Simulation summary

half-Heusler NiSnZr by DFT-HSE06 => computed smallest valence-to-conduction band gap at the same k-point 1.222 eV [lab value: smallest direct gap 1.0 eV (half-Heusler, single crystal, optical reflectivity with Kramers-Kronig analysis)]
ordered Mg$_2$Si$_{0.5}$Ge$_{0.5}$O$_4$ (space group #216), +1.5% biaxial strain in the (001) plane, other dimensions held by DFT-HSE06 => computed smallest valence-to-conduction band gap at the same k-point 5.719 eV, average in-plane stress (tensile positive) 6.074 GPa
Ba$_2$Se$_3$SiTe (space group #11) by DFT-HSE06 => computed smallest valence-to-conduction band gap at the same k-point 2.725 eV
AgBGeS4 (space group I-4) by vdW-DF-cx => computed smallest valence-to-conduction band gap at the same k-point 2.031 eV
BiLuO$_4$ (space group #14), -1% uniaxial strain along [001] by DFT-HSE06 => computed smallest valence-to-conduction band gap at the same k-point 2.446 eV
AgCu$_3$Te$_4$Ti (space group #23), -2.4% biaxial strain in the (001) plane by DFT-PBEsol => computed smallest valence-to-conduction band gap at the same k-point 1.035 eV
AgGeRhS$_4$ (space group #74) by DFT-HSE06 => computed smallest valence-to-conduction band gap at the same k-point 1.585 eV, median ħω of optical transitions 4.540 eV
InAl3P4 (space group Amm2), -2% biaxial strain in the (100) plane by OFR2 => computed smallest valence-to-conduction band gap at the same k-point 1.472 eV
ordered Zr$_{0.75}$Ti$_{0.25}$Se$_2$ (space group #166), at 1 GPa by HSEsol => computed smallest valence-to-conduction band gap at the same k-point 0.417 eV
AlAuS$_2$ (space group #122) by DFT-HSE06 => computed smallest valence-to-conduction band gap at the same k-point 1.934 eV
ordered Rb$_{0.5}$Na$_{2.5}$As (space group #71), +0.5% biaxial strain in the (010) plane by DFT-HSE06 => computed smallest valence-to-conduction band gap at the same k-point 0.357 eV, strain energy E$_s$ 0.400 meV atom⁻¹, average in-plane stress (tensile positive) 0.183 GPa
I$_2$La$_2$Pb (space group #166), +0.5% biaxial strain in the (001) plane by GW (G0W0 from r2SCAN) => computed smallest valence-to-conduction band gap at the same k-point 0.949 eV, median ħω of optical transitions 2.553 eV
Cu$_2$GeS$_4$Zn (space group #40) by SCAN+rVV10 => computed smallest valence-to-conduction band gap at the same k-point 0.588 eV [lab value: Cu2GeS4Zn (Pmn21): smallest direct gap 2.38 eV (300 K, electrolyte electroreflectance)]
C6H3Cl3 (space group C2/c), at 1 GPa by HSEsol => computed smallest valence-to-conduction band gap at the same k-point 4.523 eV, directionally averaged hole effective mass (harmonic mean) 1.667 m0
BCdH$_5$ (space group #15), -1% biaxial strain in the (001) plane by DFT-HSE06 => computed smallest valence-to-conduction band gap at the same k-point 3.635 eV, directionally averaged hole effective mass (harmonic mean) 0.996 m0
C$_3$Cd$_2$HgN$_6$ (space group #12) by DD-r2SCANH => computed smallest valence-to-conduction band gap at the same k-point 3.198 eV
Te (space group #15) by M05 => computed smallest valence-to-conduction band gap at the same k-point 2.128 eV [lab value: Te (P3121): band gap 0.33 eV (0 K)]
BeCd$_7$S$_6$Se$_2$ (space group #156) by DFT-HSE06 => computed smallest valence-to-conduction band gap at the same k-point 1.704 eV
CaSe$_5$Sn$_4$ (space group #166) by DFT-HSE06 => computed smallest valence-to-conduction band gap at the same k-point 0.248 eV
Rb3PoF (space group Pm-3m) by DFT-HSE06 => computed smallest valence-to-conduction band gap at the same k-point 2.373 eV, directionally averaged hole effective mass (harmonic mean) 0.585 m0
As$_6$Ga$_7$Sb (space group #160), +3% biaxial strain in the (0001) plane by DFT-HSE06 => computed smallest valence-to-conduction band gap at the same k-point 0.317 eV
monoclinic ferrocene (C$_{10}$H$_{10}$Fe), at 3 GPa by HSE06+D3(BJ) => computed smallest valence-to-conduction band gap at the same k-point 4.970 eV
BAlN2 (space group Pca21) by DFT-PBEsol => computed smallest valence-to-conduction band gap at the same k-point 4.322 eV
HgPb$_4$SSe$_4$ (space group #160) by DFT-HSE06 => computed smallest valence-to-conduction band gap at the same k-point 1.374 eV
willemite-II N$_4$Si$_3$, +0.5% biaxial strain in the (001) plane by PBE0@PBE => computed smallest valence-to-conduction band gap at the same k-point 6.409 eV [lab value: unstrained N4Si3 (Fd-3m): band gap 5.05 eV]
BaClPPb (space group #160) by optB88-vdW => computed smallest valence-to-conduction band gap at the same k-point 1.411 eV
AuBaScTe$_3$ (space group #63), -2.4% biaxial strain in the (001) plane, other dimensions held by DFT-HSE06 => computed smallest valence-to-conduction band gap at the same k-point 1.075 eV, strain energy E$_s$ 12.33 meV atom⁻¹, average in-plane stress (tensile positive) -2.881 GPa
AlAsIn$_2$P$_2$ (space group #156), +1.6% biaxial strain in the (0001) plane by r2SCANh => computed smallest valence-to-conduction band gap at the same k-point 1.516 eV
C$_{10}$H$_{12}$O$_8$ (space group #2), at 4.5 GPa by MGGAC => computed smallest valence-to-conduction band gap at the same k-point 3.507 eV
ordered PbCdS$_{0.5}$Se$_{1.5}$ (space group #8), at 3 GPa by DFT-HSE06 => computed smallest valence-to-conduction band gap at the same k-point 1.377 eV
InGa2TeSe2 (space group P3m1), at 2 GPa by vdW-DF2 (remark: doubtful: the gap is so narrow that the bands may be crossed or inverted) => computed smallest valence-to-conduction band gap at the same k-point 0.121 eV
C8H10N14O4 (space group P-1) by PBEsol0 => computed smallest valence-to-conduction band gap at the same k-point 4.095 eV